Calculated properties

Formula  Space group  Case  Theory  Remark  Highest-frequency Γ mode without LO–TO splitting [cm^-1]  experiment
NiSiO₃  No. 148  -1.5% [0001] uniaxial strain  DFT-PBEsol  without LO-TO splitting  761  -
ordered Ba₀.₅Ca₀.₅Sr₂InO  No. 139  [001], [100] shear strain component = +2.25%  DFT-PBEsol  without LO-TO splitting  302  -
LaYCN₂O₂  No. 156  at 15 gigapascals  DFT-r2SCAN  without LO-TO splitting  2209  -
CrB-type YGe  No. 63  -3.6% [100] uniaxial strain  DFT-HSE06  without LO-TO splitting  217  -
BaPt₂As  No. 122  [110] axis strained by -3%, remaining dimensions unchanged  DFT-PBEsol  without LO-TO splitting  336  -
HfGeO4  Pmn21  -  DFT-r2SCAN  without LO-TO splitting  834  -
NiBi2  C2/m  +2.4% uniaxial strain along [001]  DFT-PBEsol  without LO-TO splitting  218  -
Li2BaCaBi2  P-3m1  -  vdW-DF3-opt2  without LO-TO splitting  346  -
ordered Mg₀.₂Cd₀.₈Se₀.₆Te₀.₄  No. 160  -  PET-MAD-S 1.6 (machine-learned potential)  without LO-TO splitting  280  -
AgZn₂InO₄  No. 121  -2% [110] uniaxial strain  DFT-r2SCAN  without LO-TO splitting  578  -
NaBiSeTe  No. 160  -  vdW-DF-C09  without LO-TO splitting  165  -
CaScGa  P4/nmm  -  PET-MAD-S 1.6 (machine-learned potential)  without LO-TO splitting  257  -
BaSiF₆  No. 166  -  DFT-PBEsol  without LO-TO splitting  699  -
Fr2RbH3  I4/mmm  -3% biaxial strain in the (100) plane  DFT-r2SCAN  without LO-TO splitting  694  -
SrRhGe₃  No. 107  -  DFT-PBEsol  without LO-TO splitting  247  -
AgI  Cmme  -  rVV10  without LO-TO splitting  198  AgI (P63mc): highest zone-centre phonon = 112 cm⁻¹ (nanostructure, Raman scattering)
ordered Ge₀.₂Si₀.₈  No. 119  at 0.5 gigapascals  PET-OMAD-S (machine-learned potential)  without LO-TO splitting  492  -
Sc₂Se₃  No. 62  -  DFT-HSE06  without LO-TO splitting  283  -
Ag2HgSnS3Se  Cm  -2% uniaxial strain along [010]  DFT-PBEsol  without LO-TO splitting  325  -
WPd2Ag  P4/mmm  +1.5% biaxial strain in the (001) plane, other dimensions held  DFT-PBEsol  without LO-TO splitting  204  -
H₂InCl₅  No. 1  -  DFT (LDA)  without LO-TO splitting  2248  -
Sr₂Li₂AsPO₈  No. 38  -  DFT-r2SCAN  without LO-TO splitting  1061  -
RhCu₂Ga  No. 123  -  DFT-HSE06  without LO-TO splitting  238  -
Li2InGaSe4  I-4  on the lattice of Li2InGaS4  DFT-HSE06  without LO-TO splitting  477  -